First-principles data

## delafossite ScCuO2 (space group R-3m)
r²SCAN results
calculated maximum gap around the Fermi energy: 2.466 eV
calculated energy gap between occupied and unoccupied states: 2.466 eV
observed: optical gap = 3.88 eV (3-layer polytype, powder, UV-vis absorption spectra)

## CaZrTi2O7 (space group C2), P substituting for O (site 3 of 4), 1 in 21
r²SCAN results
remark: doubtful
calculated maximum gap around the Fermi energy: 1.375 eV

## GdSF (space group P4/nmm), neutral S vacancy, 24-atom cell
HSE results
calculated maximum gap around the Fermi energy: 1.998 eV
calculated energy gap between occupied and unoccupied states: 0.000 eV
observed: undoped GdSF (P4/nmm): band gap = 2.53 eV (optical absorption edge)

## BaBr2 (space group P31m), Sr substituting for Ba (site 1 of 2), 1/9 substitution
CAM-B3LYP results
calculated maximum gap around the Fermi energy: 7.924 eV
calculated energy gap between occupied and unoccupied states: 7.924 eV

## MgTiF6 (space group Fm-3m), Zn substituting for Mg, 1/4 substitution
HISS results
calculated maximum gap around the Fermi energy: 7.470 eV
calculated energy gap between occupied and unoccupied states: 7.470 eV

## chalcopyrite AgAlSe2, vanadium substituting for Ag, 10% V doping
HSE results
calculated maximum gap around the Fermi energy: 0.981 eV
calculated energy gap between occupied and unoccupied states: 0.520 eV
net μ_spin per cell: 4 μ_B
largest on-site spin moment: 3.080 μ_B
observed: undoped AgAlSe2 (I-42d): band gap = 2.55 eV

## Cs2LiTlCl6 (space group Fm-3m)
GGA-PBEsol results
calculated maximum gap around the Fermi energy: 3.117 eV
calculated energy gap between occupied and unoccupied states: 1.607 eV

## RbKAu2S2 (space group Amm2), Ag substituting for Au, 6.25% Ag doping
r²SCAN results
calculated maximum gap around the Fermi energy: 2.345 eV
calculated energy gap between occupied and unoccupied states: 2.345 eV

## MgZn3Se2Te2 (space group Cm), P substituting for Te (next to 2 Mg and 2 Zn), 12.5% P
LDA results
calculated maximum gap around the Fermi energy: 0.346 eV
calculated energy gap between occupied and unoccupied states: 0.000 eV

## wurtzite ZnS, Ca substituting for Zn, 1/18 substitution
HSE results
calculated maximum gap around the Fermi energy: 3.409 eV
calculated energy gap between occupied and unoccupied states: 3.409 eV
observed: undoped ZnS (P63mc): band gap = 3.87 eV

## CdIn2O4 (space group I41/amd)
optPBE-vdW results
calculated maximum gap around the Fermi energy: 1.107 eV
calculated energy gap between occupied and unoccupied states: 1.107 eV

## MgHgZn2Te4 (space group P3m1), neutral missing Te atom (next to 3 Hg and 1 Zn), 32-atom simulation cell
TM results
calculated maximum gap around the Fermi energy: 0.356 eV
calculated energy gap between occupied and unoccupied states: 0.356 eV